Computed values

Q: What does r²SCAN give for As₂B₇Bi₃Sb₂ (space group R3m)?
A: The average volume per atom is 17.9 A^3/atom.

Task: estimate the HSE06@PBE result for Al₂BaO₆Zr (space group P4/mmm) (at 5 GPa).
Answer: theoretical E_g (direct) 4.081 eV

Task: estimate the MACE-MPA-0 (machine-learned potential) result for Al₄NiSi₂Y₂ (space group I4/mmm).
Answer: frequency of the lowest Γ-point optical mode (negative values denote imaginary frequencies) 96.73 cm⁻¹

Task: estimate the mTASK result for In₂O₄Yb (space group C2/m) (+3% shear strain between [0001] and [1-100]) (remark: 4f levels left out).
Answer: theoretical band-gap energy 1.92 eV

Task: estimate the r2SCAN+D3(BJ)-ATM result for CH₇N₇O₄ (space group Pc).
Answer: average volume per atom 9.0 A^3/atom
When CH7N7O4 (Pc) is measured, the volume is 9.59 Å³/atom (293 K, diffraction).

Task: estimate the r²SCAN result for Mn₆S₃SeTe₂ (space group Cm) (on the lattice of Zn6S3SeTe2) (remark: doubtful: the cells may differ in a second way, such as a distortion that only some of them made, so their differences needn't come from the stated change).
Answer: theoretical band-gap energy 0.00 eV

Task: estimate the r²SCAN result for Co₃NiZr₂ (space group R3̄m) (+1.5% biaxial strain in the (10-10) plane).
Answer: N(E) within ~0.2 eV of E_F 1.265 states/eV per atom, strain-induced change in total energy 6.512 meV/atom and avg. in-plane stress (+ = tension) 4.933 GPa

Task: estimate the LDA result for AlHfN₆Zr₄ (space group C2/m) (+1% biaxial strain in the (001) plane).
Answer: N(E) within ~0.4 eV of E_F 0.280 states/eV per atom

Q: What does r²SCAN give for FeGe₂ScTa (space group C2/m)?
A: The mean Ta-site bond distance (CN = 6) is 2.780 Å.

Q: What does TPSSh give for K2TlInSb2 (space group Cm)?
A: The theoretical E_g (direct) is 0.708 eV.

Task: estimate the HSE06 result for LaScOS2 (space group P4/nmm).
Answer: theoretical E_g (direct) 0.844 eV

Q: What does TASK give for As₄B₃Bi₂Ga₃ (space group P3m1) (on the lattice of Ga3B3As4Sb2)?
A: The theoretical band-gap energy is 0.00 eV.

Task: estimate the AK13 result for GaH₆Y (space group Fm3̄m).
Answer: m_h* (harmonic average over directions) 0.688 m0

Task: estimate the MACE-MPA-0+D3(BJ) (machine-learned potential) result for Ba₂Ge₂OY₂ (space group I4/mmm).
Answer: E_f -1.48 eV per atom

Task: estimate the r²SCAN result for Y9In3O2 (space group P-3m1) (+5.4% shear strain between [11-20] and [1-100]).
Answer: average nearest-neighbor distance 2.594 Å, minimum first-shell distance around Y 2.341 Å and largest Y–ligand distance in the first coordination shell 2.446 Å

Task: estimate the r²SCAN result for AlCu₂GaY (space group I4mm) (at 15 GPa).
Answer: N(E) within ~0.2 eV of E_F 0.449 states/eV per atom

Task: estimate the MACE-MPA-0 (machine-learned potential) result for CuNa₂S₄Sb (space group Amm2) (+1.5% biaxial strain in the (001) plane) (remark: doubtful: it relaxed to a cell whose proportions differ from the given one's by over 8%).
Answer: average volume per atom 25.5 A^3/atom

Task: estimate the rev-vdW-DF2 result for Cl₆InLa (space group C2/c).
Answer: average volume per atom 30.3 A^3/atom

Task: estimate the HSE06 result for Lu₃NbO₇ (space group Pnma).
Answer: average volume per atom 12.8 A^3/atom

Q: What does OFR2 give for CoNi₄Sr (space group P6̄m2) (on the lattice of SrPtNi4)?
A: The N(E) within ~0.2 eV of E_F is 1.376 states/eV per atom, the spin polarization near E_F is -78.39 % and the largest local spin magnetic moment μ_spin is 1.843 μ_B.

Q: What does PBEsol give for Pt2AgCu3 (space group P4/mmm)?
A: The frequency of the lowest Γ-point optical mode (negative values denote imaginary frequencies) is 67.49 cm⁻¹.

Task: estimate the HSE06 result for beta-BW (+2.4% biaxial strain in the (001) plane).
Answer: theoretical band-gap energy 0.00 eV
Measurements on unstrained BW (Cmcm) find a band gap of 0 eV (a metal, no gap).

Task: estimate the LDA result for C₁₈H₁₆Cl₂N₄O₂S₂ (space group P1̄).
Answer: m_h* (harmonic average over directions) 7.321 m0

Task: estimate the PET-OMat-S (machine-learned potential) result for AuLaSb₂Zn (space group P3m1) (remark: without LO-TO splitting).
Answer: highest Γ-point phonon frequency 167 cm⁻¹